First-principles data

Hf1 Si6 Ta1 Zr1 [P2] by r²SCAN → density 7.327 g/cm³, mean distance to the nearest neighbour 2.622 Å, lattice constant a 4.877 Å, lattice constant b 6.757 Å, lattice constant c 4.903 Å, β of the conventional cell 119.7 °
A15 Nb3Si, under biaxial strain of +3% in the (001) plane by r²SCAN → density 7.393 g/cm³, mean distance to the nearest neighbour 2.618 Å, shortest distance from Si to its first shell of neighbours 2.836 Å, longest distance from Si to its first shell of neighbours 2.923 Å, strain normal to the (001) plane -1.976 % [measured: unstrained Nb3Si (Ti3P type, P42/n): density = 7.52 g/cm³ (from lattice parameters)]
As4 Ga4 In1 P1 [Cm] by HSE06 → density 5.133 g/cm³, mean distance to the nearest neighbour 2.444 Å, lattice constant a 13.42 Å, lattice constant b 4.042 Å, lattice constant c 9.926 Å, β of the conventional cell 119.5 °
P1 Pt1 Ru1 [F-43m] by r²SCAN → density 12.55 g/cm³, mean distance to the nearest neighbour 2.413 Å, lattice constant a 5.574 Å, mean distance from the Pt site to its 4 nearest neighbours 2.413 Å
Au3 Hf2 Mg1 [P4/mmm] by r²SCAN → density 14.41 g/cm³, mean distance to the nearest neighbour 2.895 Å, lattice constant a 3.175 Å, mean distance from the Hf site to its 12 nearest neighbours 3.015 Å
In2 Lu2 N7 Sc3 [R3m] by r²SCAN → density 7.842 g/cm³, mean distance to the nearest neighbour 2.296 Å, lattice constant a 3.278 Å, lattice constant c 55.45 Å, mean distance from the Lu site to its 6 nearest neighbours 2.329 Å
ZnCd2HgS3Se [Pm] by HSE06 → density 5.538 g/cm³, mean distance to the nearest neighbour 2.471 Å, lattice constant a 7.154 Å, lattice constant b 4.118 Å, lattice constant c 7.189 Å, β of the conventional cell 109.5 °
Ag1 Al1 Ni1 Zr1 [P-6m2] by r²SCAN → density 7.172 g/cm³, mean distance to the nearest neighbour 2.607 Å, lattice constant a 4.282 Å, lattice constant c 8.305 Å, mean distance from the Ag site to its 11 nearest neighbours 2.780 Å
Hf3 O8 Zr1 [P1] by r²SCAN → density 9.330 g/cm³, mean distance to the nearest neighbour 2.062 Å, lattice constant a 5.041 Å, lattice constant b 5.069 Å, lattice constant c 5.256 Å, mean distance from Hf to its 7 nearest neighbours 2.149 Å
Be1 Hg3 S3 Te1 [R3m] by r²SCAN → density 6.988 g/cm³, mean distance to the nearest neighbour 2.308 Å, lattice constant a 8.136 Å, lattice constant c 10.38 Å, mean distance from Te to its nearest neighbour 2.571 Å, mean distance from S to its nearest neighbour 2.109 Å
bismuthinite (Bi2S3) [Pnma] by r²SCAN+D3(BJ) → density 6.818 g/cm³, mean distance to the nearest neighbour 2.653 Å, lattice constant a 11.36 Å, lattice constant b 3.982 Å, lattice constant c 11.07 Å, mean distance from Bi to its 3 nearest neighbours 2.689 Å [measured: density = 6.78 g/cm³ (bismuthinite, natural mineral), a = 11.316, b = 3.971, c = 11.178 Å (diffraction, on the paper's own axes)]
Ca1 Cu1 Sb1 [P6_3/mmc] by r²SCAN → density 5.340 g/cm³, mean distance to the nearest neighbour 2.801 Å, lattice constant a 4.432 Å, lattice constant c 8.240 Å, mean distance from the Sb site to its 3 nearest neighbours 2.559 Å [measured: a = 4.44, c = 8.14 Å (single crystal, single-crystal X-ray photographs)]